First-principles data

According to HISS, TlCl3 [C2/m] has a calculated bandgap energy E<sub>g</sub> from HISS of 3.84 eV and a calculated excess of the smallest direct bandgap over the fundamental bandgap at the HISS level of 0.15 eV.
At the HISS level, Li<sub>2</sub>EuSiO<sub>4</sub> [I-42m] shows a calculated bandgap energy E<sub>g</sub> from HISS of 4.00 eV and a calculated excess of the smallest direct bandgap over the fundamental bandgap at the HISS level of 0.06 eV.
According to HISS, magnesium pyrosulfate (MgS<sub>2</sub>O<sub>7</sub>) [P-1] has a calculated bandgap energy E<sub>g</sub> from HISS of 9.04 eV and a calculated excess of the smallest direct bandgap over the fundamental bandgap at the HISS level of 0.00 eV.
At the HISS level, CsRbPt [Pnma] shows a calculated bandgap energy E<sub>g</sub> from HISS of 2.34 eV and a calculated excess of the smallest direct bandgap over the fundamental bandgap at the HISS level of 0.08 eV.
According to HISS, silver selenide (Ag<sub>2</sub>Se) [P42<sub>1</sub>2] has a calculated bandgap energy E<sub>g</sub> from HISS of 0.90 eV and a calculated excess of the smallest direct bandgap over the fundamental bandgap at the HISS level of 0.67 eV. In experiments on Ag2Se (P212121), the band gap is 0.2 eV (polycrystal).
According to HISS, rhombohedral cesium germanium bromide [R3m] has a calculated bandgap energy E<sub>g</sub> from HISS of 1.78 eV and a calculated excess of the smallest direct bandgap over the fundamental bandgap at the HISS level of 0.00 eV.
According to HISS, Ra3BiO3Br3 [Pnma] has a calculated bandgap energy E<sub>g</sub> from HISS of 5.51 eV and a calculated excess of the smallest direct bandgap over the fundamental bandgap at the HISS level of 0.00 eV.
According to HISS, C<sub>8</sub>H<sub>6</sub>O<sub>4</sub>S<sub>2</sub> [P-1] has a calculated bandgap energy E<sub>g</sub> from HISS of 2.90 eV and a calculated excess of the smallest direct bandgap over the fundamental bandgap at the HISS level of 0.00 eV.
According to HISS, Al<sub>3</sub>CrO<sub>6</sub> [R3] has a calculated bandgap energy E<sub>g</sub> from HISS of 6.95 eV and a calculated excess of the smallest direct bandgap over the fundamental bandgap at the HISS level of 0.03 eV.
According to HISS, zinc germanium nitride (ZnGeN<sub>2</sub>) [P-42c] has a calculated bandgap energy E<sub>g</sub> from HISS of 3.51 eV and a calculated excess of the smallest direct bandgap over the fundamental bandgap at the HISS level of 0.00 eV. Experiment gives ZnGeN2 (Pna21) a band gap of 3.2 eV (powder, diffuse reflectance at room temperature).